## TiNaCs2Cl6 (Fm-3m), at 3 GPa
r2SCAN results
volume per atom: 26 Å^3/atom

## Ga5N2P2As (C2), C2 order
PET-OMat-S+D3(BJ) (machine-learned potential) results
ΔEf: -0.3 eV atom⁻¹

## ZnCo3Mn5V3 (P3m1)
SevenNet-l3i5 (machine-learned potential) results
remark: without LO-TO splitting
highest-frequency Γ mode without LO–TO splitting: 434 cm⁻¹

## In6PAs2Sb3 (Cm)
PBEsol results
ΔEf: -0.1 eV atom⁻¹

## Cd3PbSeTe3 (R3m)
HSE06 results
computed smallest direct gap: 1.797 eV

## CaIrGeSn (Cmc21), at 2 GPa
HISS results
DOS within ~0.2 eV of EF: 0.258 states/eV per atom

## BiAcK2Se4 (P2/m)
r2SCAN results
remark: doubtful
electron band mass: 0.32 m_0

## PbIn2HgI3Cl (P-1), P1 order with 47% unlike pairs
PBEsol results
harmonic average of the effective mass of holes over crystal directions: 0.289 m_0
energy difference ΔE with respect to the Cm arrangement having 42% dissimilar-atom pairs: 13.37 meV atom⁻¹

## Ta2NiCl12 (P-1), -3.6% uniaxial strain along [100], other dimensions held
LDA results
magnetic moment: 0.1 μ_B/atom

## Ta5AlC2 (P-6m2), on the lattice of Hf5AlC2
r2SCAN results
average nearest-neighbor distance: 2.469 Å
d_avg (Ta site to first-shell neighbours): 2.743 Å

## Al4Pd2CaSrSi2 (C2), -1.2% biaxial strain in the (100) plane
HSE06 results
computed energy band gap: 0.0 eV

## GaAlIn2Sc8 (Imm2), +4.5% biaxial strain in the (100) plane, other dimensions held
HSE06 results
computed energy band gap: 0.0 eV

## GaB3NPAs2 (Cm)
HSE06 results
computed energy band gap: 1.2 eV

## C6H14P4O4Te2 (P-1)
SOGGA11 results
remark: doubtful
harmonic average of the effective mass of holes over crystal directions: 2.739 m_0

## Zn2SbTi3O8 (R-3m), on the lattice of Zn2SbNi3O8
r2SCAN results
bulk modulus: 240 GPa

## ZrMgTe2 (P63/mmc)
SCAN results
computed smallest direct gap: 0.541 eV

## AlNiMn6 (Pm-3)
PET-OMat-S (machine-learned potential) results
volume per atom: 11 Å^3/atom

## LaGaO3 (Pm-3m)
WC results
volume per atom: 12 Å^3/atom
experimental value: LaGaO3 (Pnma): volume = 11.78 Å³/atom (diffraction)

## Sc3Sb2Te (P-3m1)
MACE-MPA-0 (machine-learned potential) results
C44: 51.80 GPa
Hill-averaged Poisson ratio: 0.241
vL (polycrystal): 4.586 km s⁻¹
polycrystalline transverse sound velocity: 2.680 km s⁻¹
Debye temperature (elastic): 299.9 K

## Hg6TeS3Se2, isolated sheet
r2SCAN results
computed energy band gap: 0.5 eV

## ScB3N4 (P-43m), P-43m order
B3PW91 results
median photon energy hν for optical transitions: 10.37 eV

## In3Sc4N7 (I4/mmm), +0.5% biaxial strain in the (001) plane
PBEsol results
electron band mass: 0.29 m_0

## MoZr5 (Cmmm), at 16 GPa
PBEsol+DMFT results
maximum dynamically screened moment of a d shell in the paramagnetic state: 0.135 Bohr magnetons
largest unscreened (instantaneous) d-shell local moment: 1.730 Bohr magnetons
quasiparticle mass renormalization: 1.024

## PdTe (Fm-3m), +1.5% biaxial strain in the (001) plane, other dimensions held
PBEsol results
remark: without LO-TO splitting
highest-frequency Γ mode without LO–TO splitting: 146 cm⁻¹